Simulation summary

tetragonal Y3Pd2Mg intermetallic (P4/mmm, No. 123) by SevenNet-0 (machine-learned potential) → G_Hill 16.78 GPa, modulus of elasticity (Hill average) 45.81 GPa, c11 82.69 GPa, c12 53.68 GPa, c13 47.22 GPa, c33 60.04 GPa
monoclinic PbTiGeO5 (C2/c, No. 15), at 16 GPa by r2SCAN0 → theoretical min. direct gap 3.731 eV, median optical transition energy E_med 9.238 eV
tetragonal Mn5Si2Al (I4/mmm, No. 139), on the lattice of Mn5Ga2Al by HISS → net magnetic moment μ 2.11 μB/atom
Y2O3 (Pbca) by GGA-PBEsol (remark: without LO-TO splitting) → highest Γ-point phonon frequency 596 cm-1 [measured: Y2O3 (Ia-3): highest zone-centre phonon 592 cm⁻¹ (powder, Raman)]
V10Si6C (P-31m) by PET-MAD-S 1.6 (machine-learned potential) → c44 136.9 GPa, VRH Poisson's ratio 0.202, polycrystalline longitudinal elastic wave velocity vl 8.291 km s⁻¹, isotropic aggregate VS 5.069 km s⁻¹, Debye characteristic temperature from elastic data 721.7 K
Hf2ZrNbS8 (P3m1), at 8 GPa by rev-vdW-DF2 → density of states within about 0.4 eV of the Fermi energy 0.246 states/eV per atom
tetragonal LaCrCl2F4 (I4/mmm, No. 139), +2% biaxial strain in the (001) plane, other dimensions held by PBEsol+DMFT → highest long-lived on-site d-electron moment in the paramagnetic (PM) phase 2.961 μB, max. d-shell μ_inst 3.065 μB
tetragonal MgGa2SiN4 (I-42m, No. 121) by r2SCAN meta-GGA → theoretical Eg 3.31 eV
Zr2TiPt4Si4 (Immm), +2.4% uniaxial strain along [010] by GGA-PBEsol → average volume per atom 16.0 Å^3/atom
rhombohedral Sr2AgO2I (R-3m, No. 166) by HSEsol → theoretical Eg 3.68 eV
SrIrNi (Imma), +1.6% uniaxial strain along [100], other dimensions held by r2SCAN meta-GGA → density of states within about 0.2 eV of the Fermi energy 0.721 states/eV per atom, total energy per atom referenced to zero strain 3.175 meV/atom, uniaxial stress (tension positive) 3.199 GPa
tetragonal VCo2Al intermetallic (P4/mmm, No. 123) by r2SCAN meta-GGA → net magnetic moment μ 0.50 μB/atom [measured: VCo2Al (Fm-3m): saturation moment per atom 0.4875 μB]